Calculated properties

Na4SnS4 (P-421c, No. 114) (under uniaxial strain of -1% in the [110] direction) was studied in LDA, where its volume equals 22 Å³/atom.

Within GGA-PBEsol, BaSrSn2S6 (P-6m2, No. 187) is found to have a volume of 25 Å³/atom.

Within GGA-PBEsol, Na2TaNbO6 (R3, No. 146) (under uniaxial strain of -0.5% in the [0001] direction) (remark: doubtful) is found to have a hole mass (harmonic mean over directions) of 3.256 m_e.

Within PET-OMAD-S (machine-learned potential), W2MoSi6 (C222, No. 21) (+1.2% (100) biaxial strain) (remark: without LO-TO splitting) is found to have a highest zone-center phonon of 397 cm-1.

Within PBEsol+D3(BJ), a sheet of BiSb3Te6 (+1.5% biaxial strain in its plane) is found to have an electron affinity of 4.6 eV.

Within SevenNet-l3i5 (machine-learned potential), fluorite ZrO2 is found to have a shear modulus (Hill average) of 93.41 GPa, a Young's modulus (Hill average) of 247.1 GPa, an elastic constant C11 of 459.4 GPa, an elastic constant C12 of 118.3 GPa, an elastic constant C44 of 60.94 GPa and a Poisson's ratio (Hill average) of 0.323. In the lab, ZrO2 (Fm-3m) shows a Young's modulus of 200 GPa (cubic, ceramic, 293 K), a C11 of 410 GPa (cubic, single crystal, Y2O3-stabilised, 4-20 wt% Y2O3), a C12 of 110 GPa (cubic, single crystal, Y2O3-stabilised, 4-20 wt% Y2O3), a C44 of 60 GPa (cubic, single crystal) and a Poisson's ratio of 0.31 (cubic, 298 K). In the lab, ZrO2 (baddeleyite, P21/c) shows a shear modulus of 97 GPa.

Within GGA-PBE, ScGaN2 (R-3m) is found to have a formation energy of -0.9 eV/atom.

Within HSEsol, CuTiF6 (P-1, No. 2) is found to have a largest spin moment on one atom of 0.845 μB.

Within GGA-PBEsol, spinel MgRh2O4 (Fd-3m) (+2% biaxial strain in the (111) plane, other dimensions held) is found to have an electron effective mass of 0.82 m_e.

Within RPBE, Na3Li3As2 (P3m1, No. 156) is found to have a volume of 22 Å³/atom.

Within GGA-PBE, HfZrN2 (Pmma, No. 51) is found to have a density of states within about 0.2 eV of the Fermi level of 0.273 states/eV per atom.

TeSiO4 (Cmmm, No. 65) was studied in GGA-PBEsol (remark: without LO-TO splitting), where its highest zone-center phonon equals 753 cm-1.

Within LDA, IrCoAl2 (P4/mmm, No. 123) (under uniaxial strain of +2% in the [110] direction) is found to have a density of states within about 0.2 eV of the Fermi level of 0.385 states/eV per atom, a mean Fermi velocity of 3.318 10⁵ m/s and a largest spin moment on one atom of 0.000 μB.

Within r²SCAN, TaNbP2 (Pmm2, No. 25) is found to have a longest distance from Nb to its first shell of neighbours of 2.540 Å.

HfPtS2Se2 (Pm, No. 6) (+1.5% shear, axes [010] and [100]) was studied in LDA, where its computed smallest direct gap equals 0.633 eV.

CuAlTe2 (I-42d, No. 122) (+2.4% [110] uniaxial strain, lateral dimensions fixed) was studied in GGA-PBEsol, where its energy relative to the unstrained cell equals 4.476 meV/atom and its uniaxial stress, positive in tension equals 2.157 GPa.

Within r²SCAN, PbF2 (Fm-3m) (+4.5% shear strain between [110] and [001]) (remark: without LO-TO splitting) is found to have a highest zone-center phonon of 255 cm-1. In the lab, unstrained PbF2 (Fm-3m) shows a highest zone-centre phonon of 257 cm⁻¹ (300 K, Raman scattering).

Within MACE-MPA-0 (machine-learned potential), Co2NiSi6 (I4/mmm, No. 139) (under uniaxial strain of -1% in the [100] direction) is found to have a lowest optical phonon at the zone centre (negative if imaginary) of 138.0 cm⁻¹.

Within LDA, Ba2InSbO6 (P4/mmm, No. 123) is found to have a volume of 14 Å³/atom.

Within PBE+D3(BJ), Re2S3Te (P3m1, No. 156) is found to have a volume of 19 Å³/atom.

Within PW91, MgYAuCd (F-43m, No. 216) (remark: doubtful: it includes the strain energy of another functional's geometry) is found to have a formation energy of -0.6 eV/atom.

A sheet of CuF2 (on the lattice of AgF2) was studied in rSCAN, where its largest spin moment on one atom equals 0.755 μB.

Within EAM (force field), Cu3Co2Ni (P4/mmm, No. 123) is found to have a volume of 11 Å³/atom.

Within GFN1-xTB (tight binding), hcp Cu (P63/mmc) (-2% biaxial strain in the (0001) plane) (remark: without LO-TO splitting) is found to have a highest zone-center phonon of 141 cm-1.